Boltzmann equation in r2SCAN run on MgIn2P12N22 (Pm) finished: off-diagonal fraction κOD/κL at 300 K (BTE, r2SCAN) = 4.97 %, mean relative phonon linewidth at 300 K (r2SCAN) = 0.7 %, orientation-averaged phonon thermal conductivity at 300 K from r²SCAN Boltzmann transport calculations = 9.40 W m⁻¹ K⁻¹
r2SCAN with the gap of HSE06, with independent particles run on NaY2RuIrH12 (R3m) finished: k_film(193 nm) = 0.99, optical constant n of the film at a wavelength of 193 nm = 3.11
phonons alone in r2SCAN, at 300 K run on hexagonal Ti2SiN (P63/mmc, no. 194), spin-orbit: if heavy finished: r2SCAN electron-phonon resistivity at 300 K, SOC-corrected where applicable = 12.95 micro-ohm cm, r2SCAN electron mean free path at 300 K, including any spin-orbit correction = 10.4 nm
r2SCANh run on tetragonal Sm4Si2O7Te3 (I41/amd, no. 141) finished: cell volume per atom = 17.5 A^3/atom
r²SCAN run on cubic LiInSeS (F-43m, no. 216) finished: electronic contribution to the dielectric constant from r2SCAN = 6.79
r²SCAN run on cubic LiNb6Ir(211) surface (Pm-3, no. 200) finished: WF = 3.81 eV
r²SCAN run on tetragonal KZn2Sb2 (I4/mmm, no. 139) finished: shear modulus G = 13 GPa, E = 34 GPa
r2SCAN+rVV10 run on orthorhombic CuCdPt2O6 (Cmmm, no. 65) finished: bulk modulus K = 214 GPa
r2SCAN+rVV10 run on Ga3Mo2S7 (P-6) finished: cell volume per atom = 20.7 A^3/atom
full matrix elements in PBEsol, on HSE06's bands run on BeP2 (P21/c), carriers: electrons finished: electron mobility calculated with full electron–phonon matrix elements = 410 cm²/Vs
r²SCAN run on CaNbPd6 (Fm-3m) finished: cell volume per atom = 15.9 A^3/atom
r²SCAN run on tetragonal MnSi3C2N2 (P-4m2, no. 115) finished: density = 3.82 g cm⁻³, signed distance to the hull of all other phases (positive above) = 78 meV/atom, cohesive energy per atom = 5.88 eV/atom
r²SCAN run on orthorhombic Be2B2O5 (Pna21, no. 33) finished: bulk modulus K = 206 GPa
HSE06 run on rhombohedral LiLuO2 (R-3m, no. 166) finished: calculated electronic band gap = 6.10 eV
r²SCAN run on rhombohedral Mg3NbN3F (R3m, no. 160) (remark: the magnetic order is undecided) finished: magnetization M = 0.00 μB per atom
r²SCAN run on monoclinic NaAl4W3Re4O27 (Pc, no. 7) finished: reflectivity at 633 nm = 22 %, difference in reflectivity between polarization directions at a wavelength of 633 nm = 23 points, mean interband contribution to Im ε between 800 and 2500 nm = 9.5, volume-normalized absorption cross-section of a small spherical particle in water, averaged over λ = 400–700 nm = 3.7 μm² per μm³
r²SCAN run on tetragonal MgRhPdSb (P4/nmm, no. 129) finished: largest site-resolved magnetic moment = 0.39 μ_B, magnetization = 0.00 T, abs((N_↑ − N_↓)/(N_↑ + N_↓)) at EF = 0.00 %, E(lowest non-FM order) − E(FM) = -14.7 meV per magnetic atom
r²SCAN run on orthorhombic chromium dioxide (Pnma, no. 62) finished: bulk modulus K = 135 GPa; vs experimental value: CrO2 (P42/mnm): bulk modulus 235 GPa (powder, high-pressure X-ray diffraction)
r²SCAN run on cubic NaBiMo2O6 (Fm-3m, no. 225) finished: transparency bandwidth above the lowest plasmon energy = 0.72 eV, chroma in the L*a*b* color space = 22, color coordinate L* = 88, colour coordinate a* = -5, CIELAB b* = 21, smallest principal value of ħω_p = 3.55 eV
r2SCAN+U run on rhombohedral NiSn(BO3)2 (R-3, no. 148), temperature: 300 finished: four-phonon contribution to the total scattering rate of heat-carrying phonons at 300 K (BTE, r2SCAN+U) = 3.1 %, MFP above which phonons contribute half of κL at 300 K from the Boltzmann transport equation with r²SCAN+U = 64.1 nm, enhancement of lattice thermal conductivity by isotopic purification at 300 K (r2SCAN+U) = 4.3 %
r²SCAN run on monoclinic K3Na2AlGe2S8 (C2, no. 5) finished: largest eigenvalue of κ_lat (r2SCAN, phonon BTE, T = 300 K) = 1.23 W m⁻¹ K⁻¹
GGA-PBEsol run on tetragonal zirconium orthosilicate (I41/amd, no. 141) finished: calculated direct gap Eg^dir = 4.95 eV, calculated Eg^SOC = 4.70 eV; vs experimental value: band gap 7.1 eV (estimate from synchrotron-excited luminescence spectra)
HSE06 run on orthorhombic SnICl (Pnma, no. 62) finished: calculated direct gap Eg^dir = 3.06 eV, calculated Eg^SOC = 2.82 eV
strained cells' stresses (r2SCAN) run on orthorhombic NaCdSb (Pnma, no. 62), temperature: 900, bands: hse06, carriers: holes, doping: 19 finished: longitudinal elastic constant cl (input to AMSET) = 58 GPa
r2SCAN+rVV10 run on tetragonal Ag2HgAl2 (I4/mmm, no. 139) finished: bulk modulus K = 91 GPa
r2SCAN+rVV10 run on cubic Tl4Zr3Te8 (P4132, no. 213) finished: magnetization M = 0.00 μB per atom
r²SCAN run on cristobalite-type boron phosphate (I-4, no. 82) finished: cell volume per atom = 10.5 A^3/atom; vs experimental value: volume 10.38 Å³/atom (diffraction)
r2SCAN+rVV10 run on In2SeS2 (R-3m) finished: cell volume per atom = 23.3 A^3/atom
r²SCAN run on MoN (Pm-3m) finished: root-mean-square Fermi speed ⟨v_F²⟩^(1/2) = 5.66 10⁵ m/s, plasma frequency along the a axis = 5.29 eV, b-axis plasma frequency = 5.29 eV, plasma frequency along the c axis = 5.29 eV
r²SCAN run on tetragonal Pt2AlO6 (P42/mnm, no. 136) finished: ΔEf = -1.36 eV/atom
r2SCAN, Reuss's bound at 300 K run on Ta4Ru2C (Fd-3m) finished: bulk modulus (Reuss bound) at 300 K calculated with r²SCAN = 263.9 GPa
r²SCAN run on rhombohedral Hf3ON3Cl (R-3m, no. 166) finished: cell volume per atom = 13.9 A^3/atom